{"formula": "orthorhombic Ta3NbP4", "sg": "No. 44", "xc": "PET-OMat-S (machine-learned potential)", "V/N [Å^3/atom]": 16.0}
{"formula": "cubic BAs", "case": "substitutional Sn on the B site (Sn(B)), 1 in 27", "xc": "LAK", "computed maximum gap around the Fermi energy [eV]": 1.572, "computed HOMO-LUMO gap [eV]": 0.000, "expt.": "undoped BAs (cubic (zinc blende), F-43m): band gap 1.82 eV (single crystal, 300 K, UV-visible absorption)"}